Simulation summary

[r2SCAN] ordered Hf0.5Zr0.5O2 in Cmmm: volume = 12.6 Å³ per atom
[PBEsol] ScBa2BiO6 in P4/mmm, P4/mmm order with 33% unlike pairs: volume = 14.8 Å³ per atom
[rev-vdW-DF2] WO2F2 in Pmc21, +1% biaxial strain in the (100) plane: volume = 19.9 Å³ per atom
[r2SCAN] Rb2Pd3Se4 in Fddd, +1% uniaxial strain along [010]: volume = 27.5 Å³ per atom
[LDA] 3C-SiC: volume = 10.1 Å³ per atom [experimental value: volume 10.35 Å³/atom (diffraction)]
[r²SCAN+rVV10] CaC2-type BaO2: volume = 16.3 Å³ per atom [experimental value: volume 16.52 Å³/atom (diffraction)]
[PET-MAD-S 1.6+D3(BJ) (machine-learned potential)] BeZn3S4 in P3m1: volume = 18.0 Å³ per atom
[PBE] MgGeO2 in Pm: volume = 15.3 Å³ per atom
[SevenNet-0 (machine-learned potential)] Ag3Cu3Sn2 in Amm2, -0.5% uniaxial strain along [010]: volume = 17.0 Å³ per atom
[rigid-ion Morse (force field)] ordered Mg0.25Zn0.75O in P3m1, -2% biaxial strain in the (0001) plane: volume = 11.6 Å³ per atom
[PBEsol] Mo2Si3C5 in P3m1: volume = 11.3 Å³ per atom
[SevenNet-0 (machine-learned potential)] Cs2AgInCl6 in P4/mmm: volume = 31.7 Å³ per atom [experimental value: Cs2AgInCl6 (Fm-3m): volume 28.68 Å³/atom (213 K, diffraction)]
[rev-vdW-DF2] W3ZrSi5 in Cm: volume = 15.1 Å³ per atom
[LDA] SnHf3O8 in P3m1, -0.8% biaxial strain in the (0001) plane: volume = 28.9 Å³ per atom
[PET-MAD-S 1.6 (machine-learned potential)] TaVSe5 in I4mm, at 4 GPa: volume = 33.4 Å³ per atom
[LDA] GeC in P3m1: volume = 11.4 Å³ per atom
[LAK] B2 CsCl: volume = 35.3 Å³ per atom [experimental value: volume 35.04 Å³/atom (diffraction)]
[SCAN] LiCl in P63mc: volume = 20.4 Å³ per atom [experimental value: LiCl (Fm-3m): volume 17.00 Å³/atom (diffraction)]
[MACE-MPA-0 (machine-learned potential)] ordered Sc0.875Al0.125N in C2/m, +1.5% uniaxial strain along [010]: volume = 11.3 Å³ per atom
[LDA] rutile-type RuO2: volume = 10.1 Å³ per atom [experimental value: volume 10.46 Å³/atom (diffraction)]
[LDA] beta-NiMn: volume = 11.3 Å³ per atom [experimental value: volume 13.23 Å³/atom (diffraction)]
[revTPSS] CuAu-I ordered In0.5Ga0.5As in P-4m2, at 1.5 GPa: volume = 25.0 Å³ per atom
[LDA] ordered Hg3P0.5As1.5 in R-3m: volume = 25.0 Å³ per atom
[WC] Mg4PCl5 in P-62m: volume = 24.3 Å³ per atom
[PET-MAD-S 1.6 (machine-learned potential)] SrPbTiSnO6 in R3m: volume = 12.8 Å³ per atom
[PET-OMat-S (machine-learned potential)] TiTaW2Co12 in Amm2, +0.75% biaxial strain in the (001) plane: volume = 11.8 Å³ per atom
[LDA] TiSiO4 in P-6m2, +1% uniaxial strain along [11-20]: volume = 20.3 Å³ per atom
[TPSS] ScAlO3 in R3m: volume = 10.1 Å³ per atom [experimental value: ScAlO3 (Pnma): volume 9.30 Å³/atom (diffraction)]
[rev-vdW-DF2] K2As2SnS6 in P-3: volume = 25.6 Å³ per atom [experimental value: volume 25.59 Å³/atom (293 K, diffraction)]
[PET-OMat-S (machine-learned potential)] Ti3Co3Ge2Si in P-6, +1.5% biaxial strain in the (10-10) plane: volume = 13.7 Å³ per atom
[LDA] CaIrO3 in I4/mcm: volume = 11.2 Å³ per atom [experimental value: CaIrO3 (Cmcm): volume 11.34 Å³/atom (diffraction)]
[PBE] CoPt3AgCd3 in P4mm: volume = 17.1 Å³ per atom